r²SCAN run on HeTi₆Si₁₂ (space group C222, #21), nonmagnetic calculation finished: density = 3.97 g/cm3, cohesion energy = 4.66 eV per atom, N(E_F) = 0.477 per eV per atom
r²SCAN run on Y₃RuGe₃ (space group C2/m, #12), (001) surface finished: γ_surf = 1.17 J m⁻²
an estimate of Ce³⁺'s light (r²SCAN+U ΔSCF and a learned potential's force constants, scaled to measurement) run on cubic Y₂O₃ (space group Ia3̄, #206) finished: estimated E_em (Ce³⁺, 5d→4f) = 1.95 eV
r²SCAN run on Nb3W (space group Fm-3m) finished: incompressibility = 208 GPa
r²SCAN run on HfZrN₂ (space group R3̄m, #166), neutral Va_N defect, N-rich regime finished: formation energy E_f = 3.48 eV
HSE06 run on Pr₂Mo₃O₁₂ (space group C2/c, #15) (remark: 4f levels left out) finished: calculated band gap = 5.17 eV
r²SCAN run on Ta₅N₆ (space group P6₃/mcm, #193) finished: incompressibility = 309 GPa; vs measured: bulk modulus 287 GPa (powder, synchrotron XRD in a diamond anvil cell to 41 GPa)
r²SCAN run on Sr₂BeN₂ (space group I4/mmm, #139) finished: volume per atom = 17.2 A^3/atom
r²SCAN run on Np₃Si₅ (space group P6̄2m, #189) finished: maximum local moment m_max = 3.52 Bohr magnetons, saturation magnetization = 0.00 T, abs(P(E_F)) = 0.00 %, E(lowest non-FM order) − E(FM) = -32 meV per magnetic atom
r²SCAN run on Mn₂Fe₃Ga₃ (space group Cm, #8) finished: shear modulus = 50 GPa, modulus of elasticity in tension = 133 GPa
r²SCAN+rVV10 run on In(TeO₃)F (space group P2₁/c, #14), (100) surface finished: VBM depth below vacuum (semi-local functional) = 7.20 eV, semilocal EA = 3.68 eV
r²SCAN+rVV10 run on Cu₂BeSiS₄ (space group I4̄2m, #121) finished: enthalpy of formation = -0.71 eV per atom
HSE06 run on ZnPt₇(SO₄)₈ (space group P1̄, #2) finished: volume per atom = 15.1 A^3/atom
r²SCAN run on TiV4W (space group F-43m) finished: enthalpy of formation = -0.02 eV per atom
the study of doping limits (r²SCAN+rVV10, against HSE06's band edges) run on Ta3TeI4Br3 (space group P3m1) finished: depth of the n-type pinning level below the bottom of the conduction band = 0.00 eV, VBM-referenced Fermi energy at the hole-doping limit = -0.09 eV
the study of doping limits (r²SCAN, against HSE06's band edges) run on MgTiN₂ (space group R3̄m, #166) finished: VBM-referenced Fermi energy at the hole-doping limit = 0.81 eV, depth of the n-type pinning level below the bottom of the conduction band = -0.28 eV, min(n-type doping limit below CBM, p-type doping limit above VBM) = -0.28 eV